With TM, we obtain for PbHgBeSe₄ (No. 40) a density of states within about 0.4 eV of the Fermi level of 0.344 states/eV per atom.
With DFT-PBEsol, we obtain for Al₅Ti₄Cu (No. 123) (shear strain of +2.25% between the [001] and [110] directions) a theoretical band gap of 0.0 eV.
Calculations on Ag₈Ge (No. 139) with GFN1-xTB (tight binding) yield a shear modulus (Hill average) of 16.72 GPa, a Young's modulus (Hill average) of 47.71 GPa, an elastic constant C11 of 123.9 GPa, an elastic constant C12 of 93.04 GPa, an elastic constant C13 of 104.8 GPa and an elastic constant C33 of 120.5 GPa.
Calculations on ScNiLiAl (F-43m) with BEEF-vdW yield a bulk modulus of 88 GPa.
With DFT-HSE06, we obtain for Zn₅Au (No. 189) a theoretical band gap of 0.0 eV.
Calculations on VTiO₄ (No. 119) (-0.75% equibiaxial strain in (001)) with DFT-r2SCAN yield a strain normal to the (001) plane of 1.265 %.
Calculations on PtMn₂Cr (No. 225) with vdW-DF-C09 (remark: doubtful) yield a theoretical band gap of 0.0 eV.
Calculations on L12 InNi₃ (shear strain of +1.5% between the [001] and [110] directions) with DFT-HSE06 yield a density of states within about 0.2 eV of the Fermi level of 0.321 states/eV per atom, a spin polarisation near the Fermi level of -3.71 %, a largest spin moment on one atom of 0.573 μB, an energy relative to the unstrained cell of 0.931 meV/atom and a shear stress of 1.515 GPa.
With DFT-r2SCAN, we obtain for Sn₂CuPd₉ (No. 123) (+1% [110] uniaxial strain) a lattice constant a of 4.012 Å, a lattice constant c of 11.57 Å, a density of 11.23 g/cm³, a mean distance to the nearest neighbour of 2.759 Å, a shortest distance from Sn to its first shell of neighbours of 2.788 Å and a longest distance from Sn to its first shell of neighbours of 2.850 Å.
Calculations on Al₃Co₄Nb₂ (No. 164) with DFT-r2SCAN yield a density of 6.904 g/cm³, a mean distance to the nearest neighbour of 2.511 Å, a lattice constant a of 4.221 Å, a lattice constant c of 7.831 Å and a mean distance from the Nb site to its 14 nearest neighbours of 2.764 Å.
Calculations on SnPbSe₃ (No. 127) with rSCAN yield a volume of 28 Å³ per atom.
Calculations on AlCoGe (No. 74) with DFT-r2SCAN yield a volume of 15 Å³ per atom.
With DFT-PBEsol, we obtain for W2Mo2Ni (P1) (-0.75% biaxial strain in the (001) plane) (remark: doubtful: it relaxed to a cell whose proportions differ from the given one's by over 8%) a volume of 15 Å³ per atom.
Calculations on Bi₂Ti₃TaP₂ (No. 156) with WC yield a density of states within about 0.2 eV of the Fermi level of 0.442 states/eV per atom.
Calculations on CaLaGaSn (Amm2) with DFT-HSE06 yield a density of states within about 0.2 eV of the Fermi level of 0.369 states/eV per atom, a mean Fermi velocity of 4.007 10⁵ m/s, a shear modulus (Hill average) of 32.32 GPa, a Young's modulus (Hill average) of 79.78 GPa, a Poisson's ratio (Hill average) of 0.234 and a longitudinal speed of sound in a polycrystal of 4.246 km/s.
With non-SCC DFTB (tight binding), we obtain for SiO2 (P6322) (-0.8% uniaxial strain along [0001]) an energy relative to the unstrained cell of 0.669 meV/atom and a uniaxial stress, positive in tension of -1.802 GPa.
Calculations on pyrite-type NiF₂ with PET-OMat-S (machine-learned potential) yield a volume of 11 Å³ per atom. In experiments on NiF2 (P42/mnm), the volume is 11.11 Å³/atom (diffraction).
Calculations on In₄HgP₄Te (No. 160) with DFT-HSE06 yield a volume of 27 Å³ per atom.
Calculations on In₃BP₄ (No. 160) with DFT-HSE06 yield a theoretical smallest direct gap of 0.442 eV.
With PBEsol+D3(BJ), we obtain for Al₅GaSbAs₅ (No. 25) (shear strain of +1.5% between the [100] and [010] directions) a theoretical band gap of 0.9 eV.
Calculations on Mg₂PbCl₆ (No. 162) (shear strain of +3.38% between the [11̄00] and [112̄0] directions) with DFT-HSE06 yield a theoretical band gap of 5.2 eV.
With DFT (LDA), we obtain for ordered BiSbS₀.₅Te₂.₅ (No. 160) a hole mass (harmonic mean over directions) of 0.195 m_e.
With SevenNet-0 (machine-learned potential), we obtain for Cu₂BaO₂ (No. 141) (+1% [100] uniaxial strain) an energy relative to the unstrained cell of 0.380 meV/atom and a uniaxial stress, positive in tension of 0.701 GPa.
Calculations on Ni₁₂Hf₂Si₇ (No. 147) with mBEEF (remark: doubtful: it includes the strain energy of another functional's geometry) yield an energy of formation of -0.6 eV per atom.